Simulation summary

formula; symmetry; system; functional; remark; result; experimental value
Li3PS4; I-42m, no. 121; -; r2SCAN; doubtful; a-axis length 5.549 Å; -
C4Cl6; C2/m, no. 12; under 1.5 GPa pressure; LDA; -; computed direct band gap 4.002 eV; -
PdCeAs2; P4/nmm, no. 129; -; r2SCAN; -; "C33 152.9 GPa; C44 44.77 GPa; Hill-averaged Poisson ratio 0.306; polycrystalline longitudinal sound velocity 4.469 km/s; polycrystalline shear wave velocity 2.364 km/s; Θ_D (elastic) 289.7 K"; -
Ti3SeTe5; P3m1; on the lattice of Zr3SeTe5; rev-vdW-DF2; -; N(E) within ~0.2 eV of E_F 0.595 states/eV per atom; -
Al2CoPd6; Fmmm, no. 69; -; LDA; not the ground state; magnetic moment per atom 0.23 μB per atom; -
Y3Rh2Pt; P4/mmm; on the lattice of Sc3Rh2Pt; r2SCAN; -; bulk modulus 238 GPa; -
Ir2FeGe; Fm-3m, no. 225; -; AM05; -; "N(E) within ~0.2 eV of E_F 1.468 states/eV per atom; mean Fermi velocity ⟨v_F⟩ 2.009 10⁵ m/s; spin polarisation near the Fermi level -59.29 %; maximum local spin moment 2.943 μ_B"; -
Ni2MgTe3; P6_322, no. 182; under biaxial strain of +1.6% in the (0001) plane, other dimensions fixed; WC; -; computed E_gap 0.00 eV; -
ScSb3Se6; R-3m, no. 166; +1% isotropic strain within the (0001) plane; r2SCAN+rVV10; -; "a-axis length 4.028 Å; length of lattice vector c 114.8 Å; density 5.460 g cm⁻³; mean nearest-neighbour distance 2.787 Å; d_min(Sc–first shell) 2.639 Å; distance from Sc to its farthest first-shell neighbor 2.883 Å"; -
TaSrNO2; Pmc2_1, no. 26; [010] axis strained uniaxially by -1%; PET-MAD-S 1.6 (machine-learned potential); -; V/N 13.2 A^3/atom; -
SnNiSe3; C2/m, no. 12; -; r2SCAN+rVV10; -; m_h* (harmonic average over directions) 1.689 m₀; -
SnHf2S5Se; P3m1, no. 156; -1.5% isotropic strain within the (0001) plane; rev-vdW-DF2; -; "energy difference ΔE with respect to the unstrained lattice 5.390 meV atom⁻¹; average in-plane stress (tensile positive) -2.488 GPa"; -
GaPdNiY2; Imm2, no. 44; -; v2-sregTM; -; N(E) within ~0.2 eV of E_F 0.667 states/eV per atom; -
In2B2PAs3; Cm; -; PET-OMAD-S (machine-learned potential); -; formation energy from the elements 0.16 eV/atom; -
Rh3Cr; Pm-3m, no. 221; +1% isotropic strain within the (001) plane; PBEsol; -; magnetic moment per atom 0.29 μB per atom; -
Zn2Sn3CaO6; Cmm2, no. 35; -; r2SCAN+D3(BJ); -; m_h* (harmonic average over directions) 0.627 m₀; -
orthorhombic PbCsBr3; Pnma, no. 62; [001] axis strained uniaxially by -2%; HSE06; -; computed E_gap 3.70 eV; -
ordered Y3Sc0.5In0.5N4; P2/m, no. 10; -; SevenNet-l3i5 (machine-learned potential); -; V/N 14.2 A^3/atom; -
Ni2TaB4; Immm, no. 71; -; HSE06; -; N(E) within ~0.2 eV of E_F 0.251 states/eV per atom; -
AuS; Fm-3m, no. 225; -; vdW-DF3-opt2; -; bulk modulus 114 GPa; -
AlYCO; P6_3mc, no. 186; -; PBEsol; -; ε(0) 18.6; -
Li6PO5I; F-43m, no. 216; +3% isotropic strain within the (001) plane; MS0; -; "m_h* (harmonic average over directions) 3.048 m₀; energy difference ΔE with respect to the unstrained lattice 6.315 meV atom⁻¹; average in-plane stress (tensile positive) 3.638 GPa"; -
reidite (ZrSiO4); -; -0.75% isotropic strain within the (110) plane; HSE06+BSE; -; "binding energy of the first direct exciton 0.787 eV; optical gap (lowest bright exciton) 5.351 eV; refractive index at 589 nm including excitonic effects 2.111"; unstrained ZrSiO4 (zircon, I41/amd): refractive index 2
SeO3; Cmcm, no. 63; under 2 GPa pressure; OFR2; doubtful; m_h* (harmonic average over directions) 2.837 m₀; -
AgIn3Sb2Te2; P-4m2; -; PET-MAD-S 1.6 (machine-learned potential); without LO-TO splitting; highest-frequency Γ mode without LO–TO splitting 179 cm-1; -
ordered La2Fe2Al0.5Ga0.5; C2, no. 5; -; HSE06; -; magnetic moment per atom 0.97 μB per atom; -
V2Pt2S6TeSe; P1; no spin; HSE06+D3(BJ); -; total energy referenced to the ferromagnetically initialised calculation 495.6 meV per V atom; -
8H-SiC; -; under biaxial strain of -2.4% in the (11-20) plane, other dimensions fixed; PBEsol; -; "m_h* (harmonic average over directions) 0.595 m₀; energy difference ΔE with respect to the unstrained lattice 23.96 meV atom⁻¹; average in-plane stress (tensile positive) -15.16 GPa"; unstrained SiC (4H, P63mc): hole mass 1 m_e (300 K)
Ni5Co7; Pmm2, no. 25; [001] axis strained uniaxially by +1%; EAM (force field); -; "energy difference ΔE with respect to the unstrained lattice 0.408 meV atom⁻¹; uniaxial stress (tension positive) 1.033 GPa"; -
Nb2O5; P-1, no. 2; -; HSE06+D3; -; V/N 13.2 A^3/atom; Nb2O5 (C2/c): volume 11.91 Å³/atom (diffraction)
CuTa; P2_1/m, no. 11; -; r2SCAN+rVV10; -; V/N 14.6 A^3/atom; -
Al2Ni2PtCu; Amm2, no. 38; [001] axis strained uniaxially by -1.6%; r2SCAN+rVV10; -; V/N 12.3 A^3/atom; -